{"formula": "O4SrY2", "sg": "No. 227", "xc": "r2SCAN meta-GGA", "bulk over shear modulus": 2.83, "longitudinal sound speed [km/s]": 6.05, "transverse sound speed [km/s]": 2.96, "mean sound speed [km/s]": 3.33, "Debye temperature [K]": 388, "minimum lattice thermal conductivity [W/(m K)]": 1.0, "measured": "O4SrY2 (Pnma): longitudinal speed of sound = 6.175 km/s (polycrystal, 99% dense, ultrasonic pulse-echo), transverse speed of sound = 3.479 km/s (polycrystal, 99% dense, ultrasonic pulse-echo), Debye temperature = 471 K (ceramic, from elastic constants, 98.8% dense, sound velocity)"}
{"formula": "Na2Zn3(SeO3)4·2H2O", "sg": "No. 15", "xc": "r2SCAN+rVV10", "mean Bader basin volume (Na) [Å³]": 8.5, "mean Bader basin volume (Zn) [Å³]": 9.7, "mean Bader basin volume (H) [Å³]": 1.9, "mean Bader basin volume (Se) [Å³]": 16.6, "mean Bader basin volume (O) [Å³]": 15.5}
{"formula": "RhSi3Sr2", "sg": "No. 69", "xc": "r2SCAN meta-GGA", "interband ε2 (3 eV)": 10, "interband ε2 (5 eV)": 4.8}
{"formula": "N3Sr2Ta", "sg": "No. 63", "xc": "r2SCAN shifted to the HSE06 gap", "refractive index at 589 nm (along a)": 2.57, "refractive index at 589 nm (along b)": 2.55, "refractive index at 589 nm (along c)": 2.84}
{"formula": "hexagonal K3Sb", "xc": "r2SCAN+rVV10", "mean Bader basin volume (K) [Å³]": 27.8, "mean Bader basin volume (Sb) [Å³]": 82.8}
{"formula": "Sr2ScGaO5", "sg": "Cmc21", "xc": "r2SCAN meta-GGA", "electron density of states mass [m_e]": 0.44, "effective density of conduction states at 300 K [per cm³]": 7.4e+18, "distance to the next conduction band [eV]": 0.52, "hole mass [m_e]": 2.9, "hole density of states mass [m_e]": 3.2, "effective density of valence states at 300 K [per cm³]": 1.5e+20}
{"formula": "MgPdScSn", "sg": "No. 216", "xc": "r2SCAN meta-GGA", "remark": "metallic, and in good metals electrons carry most of the heat", "bulk over shear modulus": 5.47, "longitudinal sound speed [km/s]": 4.09, "transverse sound speed [km/s]": 1.57, "mean sound speed [km/s]": 1.78, "Debye temperature [K]": 197, "minimum lattice thermal conductivity [W/(m K)]": 0.56}
{"formula": "AuFePd6", "sg": "No. 123", "xc": "r2SCAN meta-GGA", "magnetisation [T]": 0.52, "spin polarisation at Fermi level [%]": -58}
{"formula": "C6H20N3O8P", "sg": "No. 4", "xc": "r2SCAN+rVV10", "hole mass (along b) [m_e]": 33, "hole mass (at 9° from a) [m_e]": 47}
{"formula": "Se9V2", "sg": "No. 15", "xc": "r2SCAN+rVV10", "net magnetic moment [μB per atom]": 0.0}
{"formula": "Cl8Cs2TlU", "sg": "No. 10", "xc": "r2SCAN+U", "magnetisation [T]": 0.025}
{"formula": "Hf2Pd2Zn3", "sg": "No. 12", "xc": "r2SCAN meta-GGA", "quadrupole coupling size (Pd) [MHz]": 73.1, "highest NQR line (Pd) [MHz]": 19.8}
{"formula": "CuIn2Mg", "sg": "No. 99", "xc": "r2SCAN meta-GGA", "mean Bader basin volume (Mg) [Å³]": 7.1, "mean Bader basin volume (Cu) [Å³]": 22.5, "mean Bader basin volume (In) [Å³]": 25.8}
{"formula": "Y7Au2S2", "sg": "Imm2", "xc": "r2SCAN meta-GGA", "mean Bader basin volume (Y) [Å³]": 19.7, "mean Bader basin volume (Au) [Å³]": 39.7, "mean Bader basin volume (S) [Å³]": 29.0}
{"formula": "GaRh4SnZn2", "sg": "No. 123", "xc": "r2SCAN meta-GGA", "shear modulus [GPa]": 90.3, "Young's modulus [GPa]": 235, "Poisson ratio": 0.30, "density [g/cm³]": 10.7, "hydrostatic bulk modulus [GPa]": 200, "universal anisotropy index": 0.09}
{"formula": "La6Mg5Sb", "sg": "Cmmm", "xc": "r2SCAN meta-GGA", "states at Fermi level with spin-orbit coupling [per eV per atom]": 0.79}